We ran r²SCAN on Ti6NbMo2Ni3 (Cmmm) and found that its average distance between Mo and its 14 nearest neighbours is 2.868 angstrom.
We ran rigid-ion Morse (force field) on K2NiF4-type Ca2SiO4 (I4/mmm, no. 139) ((100) plane strained biaxially by +3%) and found that its volume is 11.3 Å3/atom. As measured, unstrained Ca2SiO4 (P21/c) has a volume of 12.33 Å³/atom (diffraction).
We ran r2SCAN+rVV10 on Zn3HgCdS3Te2 (Cm, no. 8) and found that its volume is 24.7 Å3/atom.
When FeRuTiGe (F-43m, no. 216) (+3% [001] uniaxial strain, lateral dimensions fixed) is calculated with HSE (remark: without LO-TO splitting), the maximum zone-center phonon frequency (no LO-TO splitting) is 279 cm^-1.